{"compound": "GeC3O8", "space_group": "C2", "system": "Al substituting for C (site 2 of 2), 1 in 6", "method": "PBEsol", "lattice constant a [Å]": 6.267, "lattice constant b [Å]": 6.383, "lattice constant c [Å]": 6.151, "mean distance from the doped site to its 4 nearest neighbours [Å]": 1.740, "change in volume per atom [%]": 15.47}
{"compound": "rutile vanadium(IV) oxide", "space_group": "No. 136", "method": "PBEsol", "lattice constant a [Å]": 4.536, "lattice constant c [Å]": 2.802, "density [g/cm³]": 4.777, "mean distance to the nearest neighbour [Å]": 1.905, "shortest distance between two atoms [Å]": 1.905, "expt.": "a = 4.53, c = 2.869 Å (VO2 (R), rutile, polycrystal), density 4.65 g/cm³ (tetragonal, theoretical density)"}
{"compound": "boron nitride (BN)", "system": "(10-10)-oriented film, about 9 Å thick", "method": "PBEsol", "lattice constant a [Å]": 2.542, "lattice constant b [Å]": 4.205, "mean distance to the nearest neighbour [Å]": 1.497, "height between the outermost atoms [Å]": 7.214}
{"compound": "C2TaZr", "space_group": "No. 166", "system": "phosphorus incorporated on the carbon sublattice, 1 in 14", "method": "PBEsol", "lattice constant a [Å]": 3.244, "lattice constant c [Å]": 15.96, "mean distance from the doped site to its 6 nearest neighbours [Å]": 2.440, "change in volume per atom [%]": 3.043}
{"compound": "SSeSi", "system": "phosphorus incorporated on the selenium sublattice in a sheet, 1 in 12", "method": "LDA", "lattice constant a [Å]": 3.323, "height between the outermost atoms [Å]": 2.877, "mean distance from the doped site to its 3 nearest neighbours [Å]": 2.300, "change in area per atom [%]": -1.411}
{"compound": "Cs2TiCl6", "space_group": "Fm-3m", "method": "PBEsol", "lattice constant a [Å]": 10.16, "density [g/cm³]": 3.335, "mean distance to the nearest neighbour [Å]": 2.621, "shortest distance between two atoms [Å]": 2.342, "expt.": "a = 10.22 Å (K2PtCl6 type), density 3.28 g/cm³ (298 K)"}
{"compound": "calcite-type ferric borate", "space_group": "No. 167", "method": "r2SCAN", "remark": "not the ground state", "lattice constant a [Å]": 4.645, "lattice constant c [Å]": 14.48, "expt.": "a = 4.626, c = 14.496 Å (calcite structure)"}
{"compound": "Al3N4Sc", "space_group": "No. 221", "method": "PBE", "lattice constant a [Å]": 4.219}
{"compound": "Br3Mg2PSn", "space_group": "No. 123", "method": "r2SCAN", "lattice constant a [Å]": 5.619, "lattice constant c [Å]": 5.681, "density [g/cm³]": 4.056, "mean distance to the nearest neighbour [Å]": 2.809, "mean distance from Mg to its 6 nearest neighbours [Å]": 2.820}
{"compound": "As5BiGa6", "space_group": "No. 8", "method": "PBE", "lattice constant a [Å]": 13.79, "lattice constant b [Å]": 4.148, "lattice constant c [Å]": 11.80}
{"compound": "GaIn3Se2Te2", "space_group": "No. 156", "method": "PBE+D3(BJ)", "lattice constant a [Å]": 4.122, "lattice constant c [Å]": 16.62}
{"compound": "zinc-blende gallium(III) arsenide", "space_group": "No. 216", "system": "germanium incorporated on the arsenic sublattice, 1 in 16", "method": "PBEsol", "lattice constant a [Å]": 5.691, "mean distance from the doped site to its 4 nearest neighbours [Å]": 2.426, "change in volume per atom [%]": 0.069}
{"compound": "Mo4SSe4Te3", "space_group": "No. 6", "system": "arsenic incorporated on the tellurium sublattice (site 3 of 3), 1 in 6", "method": "rVV10", "lattice constant a [Å]": 5.907, "lattice constant b [Å]": 3.411, "lattice constant c [Å]": 13.43, "mean distance from the doped site to its 3 nearest neighbours [Å]": 2.574, "change in volume per atom [%]": -1.901}
{"compound": "Au6HfIn6Zr3", "space_group": "No. 121", "system": "tin incorporated on the indium sublattice (next to 4 Au, 2 Hf, 4 In and 2 Zr), 16.7% Sn", "method": "PBE", "lattice constant a [Å]": 6.059, "lattice constant c [Å]": 17.88, "mean distance from the doped site to its 12 nearest neighbours [Å]": 3.115, "change in volume per atom [%]": 0.191}
{"compound": "tistarite (titanium sesquioxide)", "method": "PBE", "lattice constant a [Å]": 5.104, "lattice constant c [Å]": 14.02, "density [g/cm³]": 4.525, "mean distance to the nearest neighbour [Å]": 2.022, "shortest distance between two atoms [Å]": 2.022, "expt.": "a = 5.149, c = 13.642 Å (corundum, 298 K), density 4486 kg/m³ (corundum, calculated density)"}
{"compound": "cobalt metal (Co)", "space_group": "No. 63", "method": "PBE", "lattice constant a [Å]": 2.492, "lattice constant b [Å]": 4.311, "lattice constant c [Å]": 4.025, "density [g/cm³]": 9.052, "mean distance to the nearest neighbour [Å]": 2.473, "mean distance from Co to its 12 nearest neighbours [Å]": 2.482, "expt.": "Co (α): density 8.9 g/cm³ (293 K)"}
{"compound": "AsIn2P", "space_group": "No. 115", "method": "PBEsol", "lattice constant a [Å]": 4.231, "lattice constant c [Å]": 5.970}
{"compound": "NbO5Ta", "space_group": "No. 6", "system": "hafnium incorporated on the tantalum sublattice, 1 in 4", "method": "PBEsol", "lattice constant a [Å]": 3.858, "lattice constant b [Å]": 3.869, "lattice constant c [Å]": 6.842, "mean distance from the doped site to its 6 nearest neighbours [Å]": 2.056, "change in volume per atom [%]": 1.190}
{"compound": "Ag6SbSi", "space_group": "No. 25", "method": "PBEsol", "lattice constant a [Å]": 4.627, "lattice constant b [Å]": 5.921, "lattice constant c [Å]": 5.079, "density [g/cm³]": 9.512, "mean distance to the nearest neighbour [Å]": 2.840, "mean distance from Si to its 12 nearest neighbours [Å]": 2.879}
{"compound": "As2Be2Ca", "space_group": "No. 12", "method": "PBE", "lattice constant a [Å]": 6.723, "lattice constant b [Å]": 3.883, "lattice constant c [Å]": 6.811, "density [g/cm³]": 3.885, "mean distance to the nearest neighbour [Å]": 2.455, "mean distance from As to its 4 nearest neighbours [Å]": 2.333}
{"compound": "Mo2TaW", "space_group": "No. 35", "method": "PBE", "lattice constant a [Å]": 3.197, "lattice constant b [Å]": 4.555, "lattice constant c [Å]": 9.014, "density [g/cm³]": 14.09, "mean distance to the nearest neighbour [Å]": 2.733, "shortest distance between two atoms [Å]": 2.713}
{"compound": "D019 Mg3Sn", "method": "r2SCAN", "lattice constant a [Å]": 6.288, "lattice constant c [Å]": 5.179}
{"compound": "MgO2Zn", "space_group": "No. 166", "system": "gallium incorporated on the zinc sublattice, 1 in 8", "method": "r2SCAN", "lattice constant a [Å]": 3.012, "lattice constant c [Å]": 29.49, "mean distance from the doped site to its 6 nearest neighbours [Å]": 2.064, "change in volume per atom [%]": 1.552}
{"compound": "zinc-blende tin monocarbide", "space_group": "No. 216", "method": "PBEsol", "lattice constant a [Å]": 5.034, "density [g/cm³]": 6.806, "mean distance to the nearest neighbour [Å]": 2.180, "mean distance from Sn to its 4 nearest neighbours [Å]": 2.180}
{"compound": "epsilon-FeSi-type nickel monosilicide", "method": "r2SCAN", "lattice constant a [Å]": 4.465, "density [g/cm³]": 6.476, "mean distance to the nearest neighbour [Å]": 2.334, "shortest distance between two atoms [Å]": 2.334, "expt.": "NiSi (B31 (MnP type), Pnma): density 5.86 g/cm³"}
{"compound": "IrCoCu2Al4", "space_group": "P4mm", "method": "PBEsol", "lattice constant a [Å]": 2.946, "lattice constant c [Å]": 11.64}
{"compound": "LiAuSn", "space_group": "P63/mmc", "method": "PBE", "lattice constant a [Å]": 4.743, "lattice constant c [Å]": 6.144, "density [g/cm³]": 8.951, "mean distance to the nearest neighbour [Å]": 2.850, "shortest distance between two atoms [Å]": 2.738, "expt.": "a = 4.671, c = 6.037 Å (X-ray diffraction)"}
{"compound": "HfNbCN", "space_group": "R3m", "method": "LDA", "lattice constant a [Å]": 3.146, "lattice constant c [Å]": 15.51}
{"compound": "geversite (platinum diantimonide)", "method": "r2SCAN", "lattice constant a [Å]": 6.504, "expt.": "a = 6.44 Å (pyrite type)"}
{"compound": "MgSe2Zn", "space_group": "No. 160", "system": "phosphorus incorporated on the selenium sublattice (next to 3 Mg and 1 Zn), 25% P", "method": "PBEsol", "lattice constant a [Å]": 3.994, "lattice constant c [Å]": 20.60, "mean distance from the doped site to its 4 nearest neighbours [Å]": 2.501, "change in volume per atom [%]": -2.152}
{"compound": "As3Li4PZn4", "space_group": "No. 215", "system": "silicon incorporated on the phosphorus sublattice, 1 in 4", "method": "PBE", "lattice constant a [Å]": 5.923, "mean distance from the doped site to its 8 nearest neighbours [Å]": 2.520, "change in volume per atom [%]": 0.329}
{"compound": "tetragonal WSi2", "space_group": "I4/mmm", "system": "Ni substituting for Si, under -3.6% of biaxial strain in the (001) plane, 10% Ni", "method": "PBEsol", "lattice constant a [Å]": 3.089, "lattice constant c [Å]": 8.063, "mean distance from the doped site to its 10 nearest neighbours [Å]": 2.559, "change in volume per atom [%]": 1.532}